formula, space group, case, theory, remark, result, experiment
vanadium(IV) sulfide, "R-3m, #166", +1.6% isotropic strain within the (0001) plane, LDA (VWN), -, computed band gap 0.00 eV, -
Mg2Pb5S5Se2, "R3m, #160", -, HSE, -, volume 24.8 Å³ per atom, -
Co2Ru2YLaB4, "C222, #21", uniaxial strain ε = +0.75% along [100], BEEF-vdW, -, volume 14.1 Å³ per atom, -
AuAg3CsRbAs2, "Cm, #8", -, GGA-PBEsol, doubtful, mean electronic relative permittivity 10.67; long-wavelength refractive index (mean over directions) 3.266, -
Sn7Se5Te2, R-3m, +4.5% shear strain between [11-20] and [0001], HISS, -, energy relative to the unstrained cell 8.789 meV/atom; shear stress 2.210 GPa, -
Hf2ZrCaO7, "C2, #5", -, r²SCAN, -, mean distance from the Hf site to its 4 nearest neighbours 1.975 Å, -
CdCa4SrS6, "C2/m, #12", with the lattice vectors of SrCa4CdSe6, HISS+SOC, -, computed smallest direct gap 3.681 eV, -
Cu2CaAs2, "I4/mmm, #139", -, r²SCAN, -, energy of formation -0.56 eV per atom, -
Cd3S2Se, "R3m, #160", -, PET-OMat-S (machine-learned potential), -, volume 27.4 Å³ per atom, -
K3HF2, "Immm, #71", -, RPA@r²SCAN, -, energy of formation -2.04 eV per atom, -
Sn2CaBr6, "R-3m, #166", -, rVV10, -, mean electron mass 0.40 electron masses, -
NaCl-type aluminum monophosphide, -, -, PET-OMat-S (machine-learned potential), without LO-TO splitting, top optical phonon 197 cm⁻¹, "AlP (sphalerite, F-43m): zone-centre TO phonon = 439 cm⁻¹ (298 K)"
CsTlIn2I4, P2/m, -1% uniaxial strain along [010], r²SCAN, -, "energy relative to the unstrained cell 0.114 meV/atom; uniaxial stress, positive in tension -0.077 GPa", -
GaVO4, Cmcm, -, N12, -, volume 11.4 Å³ per atom, -
chalcopyrite-type CuPN2, -, uniaxial strain ε = +1.5% along [110], r²SCAN, -, lattice constant a 4.492 Å; lattice constant c 7.617 Å; density 5.296 g/cm³; mean distance to the nearest neighbour 1.756 Å; shortest distance from P to its first shell of neighbours 1.644 Å; longest distance from P to its first shell of neighbours 1.646 Å, "unstrained CuPN2 (I-42d): a = 4.503, c = 7.616 Å (powder X-ray diffraction)"
AlBNSb, "Pmm2, #25", -, HSE, -, bulk modulus 110 GPa, -
NbTiC2, "Pmm2, #25", -, r²SCAN+rVV10, -, volume 11.2 Å³ per atom, -
half-Heusler TiPtSn, F-43m, -, r²SCAN, -, shear modulus (Hill average) 63.00 GPa; Young's modulus (Hill average) 166.0 GPa; elastic constant C11 220.1 GPa; elastic constant C12 117.4 GPa; elastic constant C44 72.21 GPa; Poisson's ratio (Hill average) 0.318, -
ZnMgSSe, "R3m, #160", pressure: 0.5 GPa, HSE, -, computed smallest direct gap 2.770 eV, -
HgSnS, P21/m, -, HSE, -, computed band gap 0.00 eV, -
Zr2TiSb, P4/mmm, -, SevenNet-l3i5 (machine-learned potential), -, elastic constant C44 35.77 GPa; Poisson's ratio (Hill average) 0.413, -
delafossite CoPdO2, "R-3m, #166", -, vdW-DF2, -, density of states within about 0.2 eV of the Fermi level 0.237 states/eV per atom; mean Fermi velocity 3.778 10⁵ m/s, -
Cu6GaGe, P-6m2, on the lattice of Cu6SnGe, GGA-PBEsol, -, density of states within about 0.2 eV of the Fermi level 0.330 states/eV per atom, -
HfPS, "P4/nmm, #129", -, MACE-MPA-0 (machine-learned potential), -, shear modulus (Hill average) 46.38 GPa; Young's modulus (Hill average) 120.7 GPa; elastic constant C11 163.4 GPa; elastic constant C12 88.67 GPa; elastic constant C13 72.45 GPa; elastic constant C33 127.1 GPa, -
Al4B2N4AsP, "Cm, #8", -, r²SCAN, -, density 3.539 g/cm³; mean distance to the nearest neighbour 1.788 Å; lattice constant a 5.647 Å; lattice constant b 9.221 Å; lattice constant c 5.646 Å; β of the conventional cell 111.5 °, -
gamma′-Co3Ti, -, -0.75% isotropic strain within the (001) plane, MACE-MPA-0 (machine-learned potential), -, "energy relative to the unstrained cell 0.661 meV/atom; mean in-plane stress, positive in tension -1.258 GPa", -
AgAsN2, "I-42d, #122", -, HSE, -, computed band gap 1.95 eV, -
Ga6PdLa, "P4/mmm, #123", -, HSE, doubtful: it includes the strain energy of another functional's geometry, energy of formation -0.62 eV per atom, -
TaIrCoNi, I-4m2, on the lattice of TaIrPtNi, GGA-PBEsol, -, net moment 0.27 μB per atom, -
Pd7Y, "Fm-3m, #225", -, GGA-PBEsol, -, density of states within about 0.2 eV of the Fermi level 1.107 states/eV per atom; shear modulus (Hill average) 54.47 GPa; Young's modulus (Hill average) 147.8 GPa; elastic constant C11 209.8 GPa; elastic constant C12 151.9 GPa; elastic constant C44 83.02 GPa, -
MgCaSe2, "R3m, #160", -, TASK, -, mean electron mass 0.73 electron masses, -
Sn3HfO8, "C2/m, #12", -, r²SCAN, -, shear modulus (Hill average) 101.1 GPa; Young's modulus (Hill average) 262.0 GPa; Poisson's ratio (Hill average) 0.296; longitudinal speed of sound in a polycrystal 6.821 km/s; transverse speed of sound in a polycrystal 3.672 km/s, -